Calculated properties

| formula | symmetry | system | observed | method | cell volume per atom [Å^3/atom] |
|---|---|---|---|---|---|
| LaPtZn | P-6m2, hexagonal | - | - | PET-OMat-S (machine-learned potential) | 22.7 |
| CdZnSeTe | Pmm2 | +2% biaxial strain in the (001) plane | - | DFT (PBEsol) | 28.4 |
| NbAuAl | P63/mmc, hexagonal | - | - | r2SCAN meta-GGA | 16.7 |
| Ti3MoGe2 | P4/mmm, tetragonal | - | - | mBEEF | 15.6 |
| Cu3Sn | I4/mmm, tetragonal | - | Cu3Sn (Cmcm): volume 14.29 Å³/atom (293 K, diffraction) | HSE06 hybrid DFT | 14.4 |
| TiCo2Al3 | P4/mmm, tetragonal | - | - | rSCAN | 12.8 |
| Mg2TiSn | P4/mmm, tetragonal | - | - | r2SCAN meta-GGA | 19.7 |
| MgSc2Pd3 | P4/mmm, tetragonal | +3.6% uniaxial strain along [110] | - | DFT (PBEsol) | 17.1 |